When MoRhZr2 in Fm-3m, #225 is calculated with OFR2 (remark: doubtful: it includes the strain energy of another functional's geometry), the formation energy per atom is -0.4 eV/atom.
When trigonal Sn$_{4}$Ag$_{9}$Au$_{3}$ in P3m1, trigonal is calculated with MACE-MPA-0 (machine-learned potential), the formation energy per atom is 0.1 eV/atom.
We ran HSE06 on rhombohedral Zn$_{2}$CdMgTe$_{4}$ in R3m, rhombohedral and found that its formation energy per atom is -0.7 eV/atom.
We ran optPBE-vdW on a nanosheet of rhombohedral Ni$_{2}$TeSe$_{3}$ in R-3m, rhombohedral (1 ML) and found that its formation energy per atom is -0.1 eV/atom.
When triclinic Al$_{4}$Zn$_{4}$Ag$_{3}$ in P-1, triclinic is calculated with PET-OMAD-S (machine-learned potential), the formation energy per atom is 0.0 eV/atom.
We ran r²SCAN+SOC on hexagonal SnGaHf$_{4}$N$_{2}$ in P-6m2, hexagonal (remark: doubtful: it includes the strain energy of another functional's geometry) and found that its formation energy per atom is -1.1 eV/atom.
When orthorhombic Co$_{2}$LaSiN in Cmcm, orthorhombic is calculated with LDA (remark: doubtful: it includes the strain energy of another functional's geometry), the formation energy per atom is -0.9 eV/atom.
When rhombohedral Mn$_{6}$SiGe$_{3}$ in R3m, rhombohedral is calculated with SCAN+rVV10 (remark: doubtful: it includes the strain energy of another functional's geometry), the formation energy per atom is -0.1 eV/atom.
We ran PBEsol on monoclinic BiRhSr in P2$_{1}$/m, monoclinic and found that its formation energy per atom is -0.5 eV/atom.
When orthorhombic NiCoSi in Pnma, orthorhombic is calculated with r²SCAN, the formation energy per atom is -0.4 eV/atom.
We ran HSE06 on YScIn2N4 in P4mm and found that its formation energy per atom is -0.8 eV/atom.
When CaCu4SbAs in Cmmm is calculated with HSE06 (remark: doubtful: it includes the strain energy of another functional's geometry), the formation energy per atom is -0.4 eV/atom.
We ran SevenNet-0 (machine-learned potential) on YWN3 in C2/m (remark: doubtful: it relaxed to a cell whose proportions differ from the given one's by over 8%) and found that its formation energy per atom is -1.1 eV/atom.
When tetragonal CdTl$_{2}$GeS$_{4}$ in I-42m, tetragonal is calculated with r²SCAN, the formation energy per atom is -0.6 eV/atom.
We ran MACE-MPA-0 (machine-learned potential) on orthorhombic lead(IV) oxide (PbO$_{2}$) in Pnma, orthorhombic and found that its formation energy per atom is -1.0 eV/atom. As measured, PbO2 (tetragonal, P42/mnm) has a formation enthalpy of -274.5 kJ/mol (298 K).
We ran MACE-MPA-0+D3(BJ) (machine-learned potential) on monoclinic TeAsI in P2$_{1}$/m, monoclinic and found that its formation energy per atom is -0.3 eV/atom.
We ran LDA on Sc2NiAs in Amm2 (remark: doubtful: it includes the strain energy of another functional's geometry) and found that its formation energy per atom is -1.0 eV/atom.
We ran r²SCAN on orthorhombic zirconium diphosphate (ZrP$_{2}$O$_{7}$) in Pnnm, orthorhombic and found that its formation energy per atom is -2.8 eV/atom.
When Ag3AuO6 in P1 is calculated with SevenNet-l3i5 (machine-learned potential), the formation energy per atom is 0.0 eV/atom.
When orthorhombic InPd$_{3}$ in Pmmn, orthorhombic is calculated with mBEEF (remark: doubtful: it includes the strain energy of another functional's geometry), the formation energy per atom is -0.5 eV/atom. Experiment gives InPd3 (I4/mmm) a formation enthalpy of -212.6 kJ/mol (powder, 320 K, liquid-tin solution calorimetry).
When ZrGaSe in P4/nmm is calculated with r²SCAN, the formation energy per atom is -1.1 eV/atom.
When orthorhombic Al$_{4}$Co$_{2}$Ru$_{3}$Ta in Amm2, orthorhombic is calculated with BEEF-vdW (remark: doubtful: it includes the strain energy of another functional's geometry), the formation energy per atom is -0.6 eV/atom.
When Y4Cu4O4Se3S in I4mm is calculated with MACE-MPA-0+D3(BJ) (machine-learned potential), the formation energy per atom is -2.1 eV/atom.
We ran HSE06 on tetragonal Pb$_{2}$ClF$_{5}$ in I4mm, tetragonal and found that its formation energy per atom is -2.0 eV/atom.